tetragonal AgFSSr (space group P4/nmm), (101)-oriented surface, Sr termination above AgF, from the bulk band edges by r2SCAN meta-GGA → ionisation energy 3.48 eV
orthorhombic Cr₈P₅ (space group Amm2), (011)-oriented surface, CrP termination above P and, on the other side, P termination above Cr by r2SCAN meta-GGA → mean E_surf 1.29 J m⁻², average tensile surface stress (τ11 + τ22)/2 0.8 N/m
alpha-quartz O₂Si, As substituting for Si (As(Si)) by DD-RSH-CAM → E_ZPL (hole capture, initial charge 0) 6.81 eV, relaxation energy for hole capture in charge state 0 3.21 eV, avg. phonon energy (h⁺ capture at q = 0) 70 meV, lower bound to the Huang-Rhys S factor for hole capture at a centre in charge state 0 45.9, classical hole capture barrier from the configuration coordinate diagram (initial charge 0) 1.01 eV, emission peak energy for radiative hole capture in charge state 0 3.60 eV
monoclinic Al₂Ca₆O (space group C2/m), (31-1)-oriented surface, Ca termination above Ca and Ca by r2SCAN meta-GGA → work function 2.36 eV
boron subarsenide (AsB₆), O substituting for As (O(As)) by r²SCAN with HSE06 band edges → E_ZPL (hole capture, initial charge -1) 2.31 eV, relaxation energy for hole capture in charge state -1 0.32 eV, avg. phonon energy (h⁺ capture at q = -1) 56 meV, lower bound to the Huang-Rhys S factor for hole capture at a centre in charge state -1 5.8, classical hole capture barrier from the configuration coordinate diagram (initial charge -1) 3.06 eV, emission peak energy for radiative hole capture in charge state -1 1.99 eV
monoclinic Ag₃CsSe₂ (space group C2/m) by r²SCAN+rVV10 → V/N 25.6 Å³ per atom; vs observed: volume 26.02 Å³/atom (diffraction)
A15 Nb₃Pt (space group Pm-3n), (110)-oriented surface, a half layer of Nb termination above Nb and Pt by r2SCAN meta-GGA → scalar surface stress ½ Tr f (positive if tensile) 2.2 N/m
2H-AsIn, interstitial As (Asᵢ), in the growth regime where the defect forms most readily by r²SCAN+rVV10 with HSE06 band edges → formation energy ΔEf with the Fermi level at the center of the bandgap 2.39 eV